Formula & Space group & System & Theory & Remark & Result & observed \\
\hline
AgMnO2 (1 0 0) surface & C2/m & 10.7 Å film & PBEsol+DMFT & not the ground state & theoretical band gap Eg 1.81 eV & bulk AgMnO2 (C2/m): band gap 1.43 eV (powder, indirect optical transition) \\
InGa5TeSe5 & Cm & sheet, 2 layers & PET-OMat-S+D3(BJ) (machine-learned potential) & - & cleaving energy 0.31 J/m² & - \\